Computed values

At the r2SCAN level, ZrMoC2 [P63/mmc, hexagonal] shows a V/N of 11.4 Å³/atom.

At the WC level, NaInSe2 [P-6m2, hexagonal] shows a V/N of 26.2 Å³/atom. Experiment gives NaInSe2 (R-3m) a volume of 23.79 Å³/atom (diffraction).

At the PET-OMat-S (machine-learned potential) level, KAs4O6I [P6/mmm, hexagonal] shows a V/N of 19.9 Å³/atom. Experiment gives it a volume of 18.35 Å³/atom (diffraction).

At the PET-MAD-S 1.6 (machine-learned potential) level, MgLuAlO4 [Imma, orthorhombic] shows a V/N of 11.4 Å³/atom.

According to PBEsol, Cs2NaInH6 [Fm-3m, cubic] (external pressure of 4.5 GPa) has a V/N of 14.5 Å³/atom.

According to MACE-MPA-0 (machine-learned potential), Na2SrSiO4 [I-42m, tetragonal] has a V/N of 13.7 Å³/atom.

According to PBEsol, BaMg4Ga2Si [P4/mmm, tetragonal] has a V/N of 23.4 Å³/atom.

According to r2SCAN, Ta5Pt [Cmmm, orthorhombic] has a V/N of 17.4 Å³/atom.

According to PBEsol, MgBi4O8 [P-1] has a V/N of 15.1 Å³/atom.

According to HSE06, CuGaI4 [I-4, tetragonal] (external pressure of 1 GPa) has a V/N of 35.9 Å³/atom. As measured, CuGaI4 (I-4) at ambient pressure has a volume of 35.91 Å³/atom (diffraction).

At the HSE06 level, Rb2SrSe2O8 [R-3m, rhombohedral] shows a V/N of 16.6 Å³/atom.

At the HSE06+D3 level, chlorine [P21/c, monoclinic] (external pressure of 3 GPa) shows a V/N of 24.2 Å³/atom. As measured, Cl (Cmce) at ambient pressure has a volume of 29.05 Å³/atom (diffraction).

At the r2SCAN level, Zn6PbS6Se [R3m, rhombohedral] shows a V/N of 21.7 Å³/atom.

According to rVV10, InBiSb2Se2Te4 [Pm, monoclinic] has a V/N of 32.0 Å³/atom.

At the GFN1-xTB (tight binding) level, In6P3As2Sb [Pmm2, orthorhombic] shows a V/N of 28.2 Å³/atom.

At the rVV10 level, CdPbSeTe [P3m1] (at 3 GPa) shows a V/N of 31.9 Å³/atom.

According to SCAN+rVV10, K2SnTaO6 [Fm-3m, cubic] has a V/N of 13.1 Å³/atom.

At the PET-MAD-S 1.6 (machine-learned potential) level, YMgPd6 [P4/mmm, tetragonal] shows a V/N of 16.2 Å³/atom.

At the r2SCAN level, Sn2GeSi [Pmm2] (+1.5% biaxial strain in the (001) plane) shows a V/N of 28.4 Å³/atom.

According to r2SCAN, WRuAl [P3112, trigonal] has a V/N of 14.6 Å³/atom.

At the PBEsol level, HfNi2P2 [I4/mmm] shows a V/N of 12.6 Å³/atom.

According to r²SCAN+D3(BJ), LuScCF2 [C2/m] has a V/N of 13.7 Å³/atom.

At the HISS level, TiCoAl [I4mm, tetragonal] shows a V/N of 13.1 Å³/atom.

At the PBEsol level, SrAuSb [P-6m2, hexagonal] shows a V/N of 27.8 Å³/atom. Experimentally, SrAuSb (P63/mmc) has a volume of 27.40 Å³/atom (diffraction).